DFT results

A neutral K vacancy in HfK$_{2}$Li$_{2}$Se$_{4}$ [C2/m, No. 12] (supercell of 27 atoms) was studied in HSE06 hybrid DFT, where its calculated widest gap near the Fermi level equals 1.906 eV and its calculated gap between filled and empty levels equals 0.000 eV.
A neutral Cd interstitial in Cd3Zn2S2Te3 [Imm2] (30-atom cell) was studied in HSE06 hybrid DFT, where its calculated widest gap near the Fermi level equals 0.355 eV and its calculated gap between filled and empty levels equals 0.000 eV.
Within HSE06 hybrid DFT, a Cu atom occupying a Zn lattice site (site 1 of 2) in As$_{4}$SiSnZn$_{2}$ [I$\bar{4}$, No. 82] (sublattice concentration 1/8) is found to have a calculated widest gap near the Fermi level of 1.171 eV and a calculated gap between filled and empty levels of 0.000 eV.
Neutral Cu at an interstitial site in F$_{6}$NiPt [R$\bar{3}$, No. 148] (supercell of 32 atoms) was studied in BLYP, where its calculated widest gap near the Fermi level equals 0.311 eV and its calculated gap between filled and empty levels equals 0.000 eV.
Within HSE12s, a neutral Sn-on-Zr antisite in a sheet of S$_{4}$SnZr (supercell of 36 atoms) is found to have a calculated widest gap near the Fermi level of 2.070 eV and a calculated gap between filled and empty levels of 2.070 eV.
Within CAM-B3LYP, a Gd atom occupying a Sr lattice site in O$_{4}$SnSr$_{2}$ [P4$_{2}$/ncm, No. 138] (sublattice concentration 1/8) is found to have a calculated widest gap near the Fermi level of 4.749 eV and a calculated gap between filled and empty levels of 0.000 eV. Measurements on undoped O4SnSr2 (Cmce) find an optical gap of 4.6 eV (roughly, at an unstated temperature, by optical absorption).
Within DD-r2SCANH, AgAlS$_{2}$ [P3m1, No. 156] is found to have a calculated widest gap near the Fermi level of 3.224 eV and a calculated gap between filled and empty levels of 3.224 eV. As measured, AgAlS2 (I-42d) has a band gap of 3.19 eV (single crystal, 300 K, thermoreflectance).
A neutral H vacancy in cubic AlH$_{6}$K$_{2}$Li (supercell of 40 atoms) was studied in vdW-DF2, where its calculated widest gap near the Fermi level equals 1.837 eV and its calculated gap between filled and empty levels equals 0.651 eV.
Sn6SiO8 [I-4m2] was studied in HSE06 hybrid DFT, where its calculated widest gap near the Fermi level equals 2.252 eV and its calculated gap between filled and empty levels equals 2.252 eV.
Within HSE06 hybrid DFT, a P atom occupying a Ge lattice site (site 3 of 5) in Ge$_{5}$Si$_{8}$Sn [Imm2, No. 44] (sublattice concentration 1/10) (remark: doubtful: the k-mesh, or the interpolation on it, may be too coarse) is found to have a calculated widest gap near the Fermi level of 0.685 eV.
A neutral O vacancy (site 3 of 4) in Lu$_{2}$O$_{7}$Si$_{2}$ [P2$_{1}$/c, No. 14] (supercell of 44 atoms) was studied in DD-r2SCANH, where its calculated widest gap near the Fermi level equals 5.705 eV and its calculated gap between filled and empty levels equals 5.705 eV. Experiment gives undoped Lu2O7Si2 (C2/m) an optical gap of 7.15 eV (10 K, exciton peak in synchrotron VUV luminescence excitation).
LiNbO2 [P63/mmc] was studied in vdW-DF2, where its calculated widest gap near the Fermi level equals 1.664 eV and its calculated gap between filled and empty levels equals 1.664 eV.